Simulation summary

HSE06@PBE run on GeSn₂N₄ (P2₁/m) finished: computed smallest direct gap = 1.817 eV
HSE06@PBE run on MgHg₃ZnTe₅ (Cm), on the lattice of MgCd3ZnTe5 finished: computed smallest direct gap = 0.899 eV
PBEsol0 run on Li₂TaNbO₆ (R3), +0.8% biaxial strain in the (0001) plane finished: computed smallest direct gap = 5.713 eV
GLLB-SC run on YIn2N3 (C2/c), -4.5% biaxial strain in the (001) plane finished: computed smallest direct gap = 2.269 eV
r2SCAN+D3(BJ) run on silver bromide (AgBr), two-dimensional (2D) nanosheet finished: computed smallest direct gap = 2.264 eV
GW (G0W0 from PBE) run on Ga3AlP4 (Amm2) finished: computed smallest direct gap = 2.155 eV
PBE+D3(BJ) run on HfZr₃S₂Se₆ (Pm), +3% uniaxial strain along [010], other dimensions held finished: computed smallest direct gap = 0.401 eV
DFT-PBE run on BiSbTe3, sheet, +2.4% biaxial strain in its plane finished: computed smallest direct gap = 1.008 eV
DFT-HSE06 run on HgGaSSe (P6̄m2), on the lattice of InGaSSe finished: computed smallest direct gap = 1.057 eV
HSE06@PBE run on ordered Ge₂.₅Si₀.₅N₄ (I4̄), -1.5% biaxial strain in the (001) plane finished: computed smallest direct gap = 3.652 eV
PBEsol+D3(BJ) run on ordered AlSe₀.₅S₀.₅ (P6̄m2), +1.5% biaxial strain in the (0001) plane finished: computed smallest direct gap = 2.017 eV
HSE06@PBE run on ordered Hf₀.₇₅Zr₀.₂₅O₂ (P4̄2m), -3.6% biaxial strain in the (001) plane finished: computed smallest direct gap = 6.496 eV
GLLB-SC run on SnPtS₄ (C2/m), -1.5% biaxial strain in the (001) plane finished: computed smallest direct gap = 1.691 eV
GW (G0W0 from PBE) run on WMoS₂Se₂ (P6̄m2), -1.5% biaxial strain in the (0001) plane finished: computed smallest direct gap = 1.823 eV [experiment: WMoS2Se2 (alloy, P63/mmc): optical gap = 1.74 eV (nanostructure, UV-Vis absorbance)]
PBE0@PBE run on InGa₃P₂As₂ (Pmm2) finished: computed smallest direct gap = 2.106 eV
HSEsol run on PbSc₂HfO₆ (P4/mmm) finished: computed smallest direct gap = 1.834 eV